DFT results

When Ga3Al3P5As [P3m1] (+1% biaxial strain in the (0001) plane) is calculated with rSCAN, the calculated band gap is 1.64 eV.

When rock salt lithium chloride (biaxially strained by +3% in the (110) plane) is calculated with PBE+D4, the calculated band gap is 5.98 eV. Measurements on unstrained LiCl (NaCl structure, Fm-3m) find a band gap of 9.4 eV.

We ran GGA-PBE on InMo3Te3 [P63/m, No. 176] (under uniaxial strain of -1% in the [11-20] direction) and found that its volume is 26.3 Å³/atom.

We ran GGA-PBE on Mn2Na2CS [P4mm, No. 99] (remark: doubtful: it includes the strain energy of another functional's geometry) and found that its energy of formation is -0.17 eV/atom.

When GaTl3Li4Se8 [R3m, No. 160] is calculated with PET-OMAD-S (machine-learned potential), the volume is 25.5 Å³/atom.

When zirconia [C2/m, No. 12] is calculated with GGA-PBEsol (remark: doubtful: it includes the strain energy of another functional's geometry), the energy of formation is -3.46 eV/atom. In the lab, ZrO2 (monoclinic, P21/c) shows a formation enthalpy of -1100.6 kJ/mol (298 K).

When In8Mn4Gd [I4/mmm, No. 139] is calculated with PBE+U, the energy of formation is 0.03 eV/atom.

We ran GGA-PBEsol on hcp aluminum (remark: without LO-TO splitting) and found that its top optical phonon is 319 cm-1.

When MnW [Cmm2, No. 35] is calculated with SCAN (remark: doubtful: it includes the strain energy of another functional's geometry), the energy of formation is 0.24 eV/atom.

We ran GGA-PBE on ordered AlTa0.5Nb0.5O4 [C2/m, No. 12] and found that its mean distance from the Al site to its 6 nearest neighbours is 1.953 Å.

When ScLu3S4 [Pm-3m, No. 221] is calculated with GGA-PBE, the energy of formation is -1.84 eV/atom.

We ran PBE+D3(BJ) on zinc-blende ZnS [F-43m] (remark: doubtful: it includes the strain energy of another functional's geometry) and found that its energy of formation is -0.91 eV/atom. In the lab, it shows a formation enthalpy of -206.1 kJ/mol, or -1.068 eV/atom.

We ran PBEsol+U on NiCrO4 [Cmcm] and found that its net moment is 0.33 μB/atom.

We ran SevenNet-0 (machine-learned potential) on Hg2SSe [P3m1] and found that its lowest optical phonon at the zone centre (negative if imaginary) is 21.94 cm⁻¹.

We ran PW91 on Heusler SnAg2Li (remark: doubtful) and found that its density of states within about 0.4 eV of the Fermi level is 0.237 states/eV per atom.

When α-CsSb [P212121] is calculated with GGA-PBEsol, the volume is 45.6 Å³/atom. In experiments on it, the volume is 46.16 Å³/atom (diffraction).

When MgGe2SnTe5 [P3m1] is calculated with GGA-PBEsol, the density of states within about 0.2 eV of the Fermi level is 0.612 states/eV per atom.

When alpha-lithium nitride (+2% biaxial strain in (0001), no Poisson relaxation) is calculated with r2SCAN meta-GGA, the calculated band gap is 1.42 eV. In experiments on unstrained Li3N (P6/mmm), the band gap is 2.2 eV (300 K).

When ordered MgHf0.5Zr0.5O3 [Fm-3m, No. 225] is calculated with SCAN (remark: doubtful: it includes the strain energy of another functional's geometry), the energy of formation is -2.86 eV/atom.

When Ti7FeK3O17 [Cm, No. 8] is calculated with PBE+U, the net moment is 0.18 μB/atom.

We ran GGA-PBE on ordered Ge0.125Si0.875 [I-42m, No. 121] and found that its volume is 20.9 Å³/atom.

We ran SCAN on chalcopyrite cadmium germanium arsenide and found that its volume is 25.2 Å³/atom.

When In2GaAlO6 [Cm] is calculated with GGA-PBE, the mean electron mass is 0.22 m_e.

When CaB2SnO6 [R-3, No. 148] (under an applied pressure of 8 GPa) is calculated with PET-OMAD-S (machine-learned potential), the volume is 10.3 Å³/atom. Experimentally, CaB2SnO6 (R-3) at ambient pressure has a volume of 10.96 Å³/atom (diffraction).

We ran PET-OMat-S (machine-learned potential) on Pd6CoPt [R-3m, No. 166] and found that its volume is 15.0 Å³/atom.

We ran DFT-LDA on ordered ZnS0.5Te0.5 [P3m1, No. 156] (biaxially strained by -2.25% in the (11-20) plane) and found that its lowest optical phonon at the zone centre (negative if imaginary) is 44.94 cm⁻¹.

When Cd2Ta3Sc3 [P-4m2, No. 115] is calculated with PET-OMat-S (machine-learned potential), the lowest optical phonon at the zone centre (negative if imaginary) is 80.13 cm⁻¹.

When Cr3WN4 [P-6m2, No. 187] (-2.4% biaxial strain in (11-20), no Poisson relaxation) is calculated with GGA-PBE (remark: doubtful), the calculated band gap is 0.00 eV.

We ran GGA-PBEsol on Ni2NdGe2 [I4/mmm, No. 139] and found that its density of states within about 0.2 eV of the Fermi level is 3.628 states/eV per atom, its spin polarisation near the Fermi level is 76.31 % and its largest spin moment on one atom is 3.229 μB.

When Sn2ZrAg2Sr [R3m, No. 160] (biaxially strained by -1.6% in the (0001) plane) is calculated with GGA-PBEsol, the calculated band gap is 0.00 eV.

We ran BLYP on pyrite-type osmium disulfide and found that its energy of formation is -0.34 eV/atom. Measurements on it find a formation enthalpy of -35.3 kcal/mol, or -0.51 eV/atom (298 K).

We ran GGA-PBEsol on CrY2N2O2 [P-6m2, No. 187] (under an applied pressure of 3 GPa) and found that its calculated band gap is 0.00 eV.